We ran PBE0 on KF2 (I4/mmm) and found that its enthalpy of formation is -1.88 eV/atom.
We ran r²SCAN with independent particles and HSE06's gap, at 589 nm on rhombohedral GdOF (gap: HSE06, wavelength: 589, thickness: 500) and found that its refractive index n at 589 nm (below the direct band gap) is 1.84 and its Δn at 589 nm (for hν < direct Eg) is 0.025.
When TaNCl (P21/m) is calculated with r²SCAN+rVV10, the density ρ is 7.42 g/cm3, the cohesive energy (E_coh) is 6.25 eV/atom and the electronic DOS g(EF) is 0.101 per eV per atom.
When RhLaAs (P6₃/mmc, hexagonal) is calculated with DFT-PBE, the enthalpy of formation is -1.12 eV/atom.
We ran DFT-PBE on AlPd₆Ge₂ (P-62m, hexagonal) and found that its total magnetic moment per atom is 0.00 μB per atom.
We ran r²SCAN fit to orders on spinel Cr₂ZnSe₄ and found that its spin-wave bandwidth (total-energy mapping method) is 56 meV and its Weiss temperature θ from a fit to spin-configuration energies is 193 K. In experiments on it, the Curie-Weiss temperature is 90 K (from the magnetic susceptibility).
When AlSc₃O₆ (Ia-3, cubic) is calculated with r²SCANh, the calculated band gap is 4.58 eV.
When K4CdAs2 (R-3m) is calculated with DFT-PBE, the enthalpy of formation is -0.44 eV/atom.
When Ga₄Mg₉Y₅ (Amm2, orthorhombic) is calculated with DFT (r2SCAN), the density ρ is 3.71 g/cm3, the energy relative to the most stable decomposition products is 71 meV atom⁻¹, the cohesive energy (E_coh) is 2.97 eV/atom and the electronic DOS g(EF) is 0.48 per eV per atom.
We ran DFT-PBE on ZnAuCa₂Ge₂ (Pmc2₁, orthorhombic) and found that its density ρ is 5.99 g/cm3, its energy relative to the most stable decomposition products is 39 meV atom⁻¹, its cohesive energy (E_coh) is 3.17 eV/atom and its electronic DOS g(EF) is 0.42 per eV per atom.
When HgMgCs₂F₆ (Fm-3m, cubic) is calculated with the Bethe-Salpeter equation (on r²SCAN's bands), the Eb^BSE (lowest singlet exciton) is 1.875 eV, the energy of the first non-dark singlet exciton relative to the lowest singlet is 734 meV and the E(S1) − E(T1) is 943.9 meV.
When LiBa2AuSb2 (Pmmn) is calculated with hybrid DFT (HSE06), the calculated band gap is 0.70 eV.
We ran DFT (r2SCAN) on ThSbO (C2/m) and found that its enthalpy of formation is -2.42 eV/atom.
When Mn₂CoO₄ (Cm, monoclinic) is calculated with r²SCAN+U+rVV10, the calculated smallest direct gap is 0.63 eV.
When MgCu₃S₄ (P-4m2, tetragonal) is calculated with r²SCAN+rVV10, the enthalpy of formation is -0.55 eV/atom.
When BaZnAsF (P4/nmm) is calculated with DFT (r2SCAN), the total magnetic moment per atom is 0.00 μB per atom.